Calculated properties

La2Co2NiPt in Pmma, Pmma order with 100% unlike pairs; PBEsol; net magnetic moment: 0.10 μB/atom
Se in R-3m, at 2 GPa; HSE06+D3(BJ); volume: 22.7 Å³/atom; vs experiment: Se (P21/c) at ambient pressure: volume = 30.28 Å³/atom (diffraction)
CuPbOS in P4/nmm; r²SCAN+rVV10 (remark: doubtful: the average over energy may be far from the value at the Fermi level itself, and can even change the other way); density of states within about 0.2 eV of the Fermi level: 0.459 states/eV per atom
SnReSSe3 in Pm; rVV10; density of states within about 0.2 eV of the Fermi level: 0.491 states/eV per atom; spin polarisation near the Fermi level: 38.81 %; largest spin moment on one atom: 0.802 μB
L21 NbCo2Al; WC; net magnetic moment: 0.50 μB/atom; vs experiment: saturation moment per atom = 0.3375 μB
CdZr2Mo in P4/mmm; r2SCAN (remark: doubtful); mean Fermi velocity: 3.649 10⁵ m/s
Cu3TeSe3Br in R3m; r2SCAN; density: 5.623 g/cm³; mean distance to the nearest neighbour: 2.430 Å; lattice constant a: 7.769 Å; lattice constant c: 10.76 Å; mean distance from the Cu site to its 4 nearest neighbours: 2.447 Å
Rb3TcO4 in I-42m, -2% uniaxial strain along [100]; PBEsol; mean electron effective mass: 1.45 m_e
Sc4N2Se3 in C2/m; LDA; calculated smallest direct gap: 1.317 eV
CdPb4S5 in I4/mmm; HSE06; calculated smallest direct gap: 1.344 eV
TiSi2C3 in P3m1; rev-vdW-DF2; volume: 10.6 Å³/atom
BaSrTl2I6 in R3; PBEsol; elastic constant C13: 13.15 GPa; elastic constant C33: 14.82 GPa; elastic constant C44: 4.06 GPa; median energy of the optical transitions: 5.528 eV; Poisson's ratio (Hill average): 0.411; longitudinal speed of sound in a polycrystal: 1.966 km/s